| formula | symmetry | system | theory | remark | result | experiment |
|---|---|---|---|---|---|---|
| Mo2As3 | #12 | +2% [001] uniaxial strain | CHGNet 0.3.0 (machine-learned potential) | - | strain energy 1.375 meV/atom; σ (uniaxial, tension positive) 1.256 GPa | - |
| ordered In0.2Sc0.8N | #87 | under biaxial strain of -1.5% in the (001) plane | DFT (r2SCAN) | - | mean atomic volume 11.5 Å³/atom | - |
| MnPb4 | Fmmm | - | DFT (r2SCAN) | not the ground state | largest single-site spin moment (m_max) 3.932 Bohr magnetons | - |
| FePtCu | #44 | up-up-down magnetic order | MS-PBEl | - | total magnetic moment per atom 0.38 Bohr magnetons per atom | - |
| CdNi2Al | #123 | - | TM | doubtful: it includes the strain energy of another functional's geometry | enthalpy of formation -0.33 eV per atom | - |
| KRbMnF5 | Pmmm | - | hybrid DFT (HSE06) | - | enthalpy of formation -2.88 eV per atom | - |
| NbVO5 | #9 | +3% uniaxial deformation along [010], cell otherwise fixed | LAK | - | computed Eg (direct) 2.610 eV | - |
| CsRbAu6Se4 | Cm | - | DFT-PBEsol | - | electronic density of states near the Fermi level (within about 0.4 eV) 0.211 states/eV per atom | - |
| SrAl6 | #123 | - | PET-OMat-S (machine-learned potential) | - | enthalpy of formation -0.06 eV per atom | - |
| Ti3Ru2In3 | #189 | - | hybrid DFT (HSE06) | - | electronic density of states near the Fermi level (within about 0.2 eV) 0.556 states/eV per atom | - |
| Pd2AuSn | #123 | - | DFT-PBEsol | - | computed bandgap 0.00 eV | - |
| Ni2CrTaO6 | #146 | - | DFT-PBEsol | - | total magnetic moment per atom 0.30 Bohr magnetons per atom | - |
| NaSnBr3 (sodium tin bromide) | #1 | Cm ordering, 57% unlike pairs | DFT (LDA) | doubtful: it includes the strain energy of another functional's geometry | ΔE vs. Cmc21 order 1.731 meV/atom | - |
| ordered Sn0.5Ge0.5S0.5Se0.5 | #11 | under biaxial strain of +2% in the (001) plane | rev-vdW-DF2 | - | mean atomic volume 25.0 Å³/atom | - |
| Mn2Co3Pt4Ni3 | P2/m | - | MACE-MPA-0 (machine-learned potential) | - | enthalpy of formation -0.09 eV per atom | - |
| Ag2HgSiSTe3 | #8 | - | hybrid DFT (HSE06) | - | a-axis length 9.149 Å; unit-cell parameter b 8.669 Å; lattice parameter c 7.444 Å; ρ 5.983 g/cm^3; mean nearest-neighbor separation 2.458 Å; angle between the a and c axes of the conventional cell 126.1 ° | - |
| CoNi2Pd | #123 | under biaxial strain of +2% in the (001) plane | DFT-PBEsol | - | electronic density of states near the Fermi level (within about 0.2 eV) 1.180 states/eV per atom; ⟨vF⟩ 2.885 10⁵ m/s; spin polarisation of the electronic states near the Fermi level -67.60 %; largest single-site spin moment (m_max) 1.789 Bohr magnetons; magnetocrystalline anisotropy energy (positive for an easy axis) -0.040 meV/atom; uniaxial magnetocrystalline anisotropy constant Ku (positive for easy axis) -0.552 MJ/m³ | - |
| AgSbTe | #62 | - | DFT (r2SCAN) | - | elastic-constant Debye temperature TD 138.7 K | - |
| Mg2GdAg | #139 | 3 GPa | DFT (r2SCAN) | - | mean atomic volume 20.8 Å³/atom | - |
| HfWS3Se | R3m | on the lattice of TiWS3Se | HISS | - | electronic density of states near the Fermi level (within about 0.2 eV) 0.146 states/eV per atom | - |
| TeAsBr | #156 | - | rev-vdW-DF2 | - | mean atomic volume 28.7 Å³/atom | - |
| InSb4Te7 | #164 | - | vdW-DF2 | doubtful: it includes the strain energy of another functional's geometry | enthalpy of formation 0.00 eV per atom | - |
| SrMnSn | P4/nmm | - | HSEsol | - | computed bandgap 0.21 eV | - |
| Na2Li2TiS2O2 | #12 | - | DFT (r2SCAN) | - | reciprocal of the direction-averaged inverse hole effective mass 0.569 m_e | - |
| GeSnC | I-4m2 | - | DFT-PBEsol | - | mean atomic volume 18.4 Å³/atom | - |
| Na3Cu3As2Se2S6 | P1 | - | hybrid DFT (HSE06) | - | computed bandgap 1.82 eV | - |
| Mn2Zn2N | #123 | - | MACE-MPA-0 (machine-learned potential) | - | mean atomic volume 12.7 Å³/atom | - |
| ordered Li0.5Na0.5AlSe2 | #121 | - | DFT-PBEsol | - | enthalpy of formation -0.97 eV per atom | - |
| TlCdSbBr6 | #149 | - | PET-OMAD-S (machine-learned potential) | - | mean atomic volume 34.8 Å³/atom | - |
| coesite (silica) | #15 | -1.6% [001] uniaxial strain | PET-MAD-S 1.6+D3(BJ) (machine-learned potential) | - | mean atomic volume 11.2 Å³/atom | unstrained SiO2 (C2/c): volume 11.38 Å³/atom (diffraction) |
| NiFe3O6 | #65 | - | DFT (r2SCAN) | not the ground state | electronic density of states near the Fermi level (within about 0.2 eV) 0.287 states/eV per atom | - |
| Al3B3Sb4As2 | #156 | - | DFT (LDA) | - | electronic density of states near the Fermi level (within about 0.4 eV) 0.113 states/eV per atom | - |